When MoTiN$_2$ (P3m1) (-1% biaxial strain parallel to (0001)) is calculated with GGA-PBE, the average volume per atom is 9.8 Å^3/atom.
When VTlBaO$_4$ (Pnma) is calculated with PBE+U, the average volume per atom is 18.2 Å^3/atom. Experiment gives it a volume of 17.25 Å³/atom (diffraction).
We ran GGA-PBEsol on C14 Laves phase Fe$_2$Nb (P6$_3$/mmc) (-1.5% biaxial strain parallel to (0001)) (remark: doubtful) and found that its average volume per atom is 12.2 Å^3/atom.
When BiCu$_4$As$_3$S$_4$ (Pm) (-0.8% biaxial strain parallel to (001)) is calculated with GGA-PBEsol, the average volume per atom is 19.8 Å^3/atom.
When delta-SnAu (1 GPa) is calculated with MACE-MPA-0 (machine-learned potential), the average volume per atom is 23.5 Å^3/atom. Measurements on SnAu (P63/mmc) at ambient pressure find a volume of 22.35 Å³/atom (diffraction).
When B$_2$NP (Cmm2) is calculated with GFN1-xTB (tight binding), the average volume per atom is 12.7 Å^3/atom.
We ran PW91 on Heusler MnNi$_2$Ge (Fm-3m) and found that its average volume per atom is 12.2 Å^3/atom.
We ran MACE-MPA-0 (machine-learned potential) on Li$_2$RbSb (Fm-3m) and found that its average volume per atom is 25.0 Å^3/atom.
When GeO2 (I-4m2) is calculated with MACE-MPA-0 (machine-learned potential), the average volume per atom is 17.9 Å^3/atom. In the lab, GeO2 (P42/mnm) shows a volume of 9.23 Å³/atom (diffraction).
We ran GGA-PBE on Al$_{10}$WNb (P312) (+3% biaxial strain parallel to (0001)) and found that its average volume per atom is 16.6 Å^3/atom.
We ran MACE-MPA-0 (machine-learned potential) on PbC$_3$O$_8$ (Cmmm) and found that its average volume per atom is 10.4 Å^3/atom.
We ran PET-OMAD-S (machine-learned potential) on VHfTaC3 (P3m1) and found that its average volume per atom is 10.6 Å^3/atom.
We ran GGA-PBE on Cd$_5$Cu$_2$ (P6$_3$/mmc) and found that its average volume per atom is 19.1 Å^3/atom.
We ran GGA-PBE on LiPtCu (Imma) and found that its average volume per atom is 15.2 Å^3/atom.
We ran PET-MAD-S 1.6 (machine-learned potential) on hexagonal CdS (-1% axial strain in the [11-20] direction) and found that its average volume per atom is 25.3 Å^3/atom. Measurements on unstrained CdS (P63mc) find a volume of 25.12 Å³/atom (diffraction).
We ran r²SCAN on B2 GaCo (Pm-3m) (-1.5% biaxial strain parallel to (001)) and found that its average volume per atom is 11.4 Å^3/atom. Experimentally, unstrained GaCo (Pm-3m) has a volume of 11.92 Å³/atom (diffraction).
When ordered Ba$_{0.5}$Ca$_{0.5}$TiO$_3$ (P4/mmm) is calculated with CHGNet 0.3.0 (machine-learned potential), the average volume per atom is 12.4 Å^3/atom.
When InSc$_4$YN$_6$ (C2/m) (+1.6% biaxial strain parallel to (001)) is calculated with GGA-PBEsol, the average volume per atom is 12.2 Å^3/atom.
When InGa$_2$P$_2$As (Imm2) is calculated with GGA-PBEsol, the average volume per atom is 22.5 Å^3/atom.
We ran GGA-PBE on SbTaO$_4$ (Cmmm) and found that its average volume per atom is 13.8 Å^3/atom. When SbTaO4 (Pnna) is measured, the volume is 13.37 Å³/atom (diffraction).
We ran GFN1-xTB (tight binding) on SiC (Cc) and found that its average volume per atom is 11.5 Å^3/atom. In the lab, SiC (27-layer polytype, R3m) shows a volume of 10.34 Å³/atom (diffraction).
We ran GGA-PBEsol on CuPbK$_2$I$_6$ (Fm-3m) and found that its average volume per atom is 39.2 Å^3/atom.
We ran r²SCAN on ZnCd$_2$SeTe$_2$ (Imm2) and found that its average volume per atom is 30.8 Å^3/atom.
We ran GGA-PBEsol on ordered Ta$_{0.25}$Nb$_{0.75}$P (C2) (+1.5% axial strain in the [100] direction) and found that its average volume per atom is 15.6 Å^3/atom.
We ran GGA-PBEsol on Mg2Tl3As3 (P4mm) and found that its average volume per atom is 22.9 Å^3/atom.
We ran LDA on GaAgS$_2$ (P-4m2) and found that its average volume per atom is 20.4 Å^3/atom. In experiments on GaAgS2 (I-42d), the volume is 21.15 Å³/atom (diffraction).
We ran GGA-PBE on Be (P63/mmc) and found that its average volume per atom is 8.0 Å^3/atom. As measured, it has a volume of 8.11 Å³/atom (diffraction).
When Cd$_2$CaSb$_2$ (P-3m1) is calculated with GGA-PBEsol, the average volume per atom is 27.9 Å^3/atom. When Cd2CaSb2 (P-3m1) is measured, the volume is 28.44 Å³/atom (diffraction).
When ordered Cd$_{0.5}$Zn$_{0.5}$Se (P3m1) (6 GPa) is calculated with r2SCAN+SOC, the average volume per atom is 23.5 Å^3/atom.
We ran GGA-PBE on ordered Hf$_{0.5}$Zr$_{0.5}$O$_2$ (P2$_1$/m) (+1.2% biaxial strain parallel to (010)) and found that its average volume per atom is 11.6 Å^3/atom.
We ran GGA-PBEsol on WN (P6$_3$/mmc) (-4.5% biaxial strain parallel to (0001)) and found that its average volume per atom is 9.3 Å^3/atom. Experiment gives unstrained WN (P-6m2) a volume of 10.23 Å³/atom (diffraction).
When NiCo$_3$RuSi$_{10}$ (Cm) (8 GPa) is calculated with GGA-PBEsol, the average volume per atom is 12.5 Å^3/atom.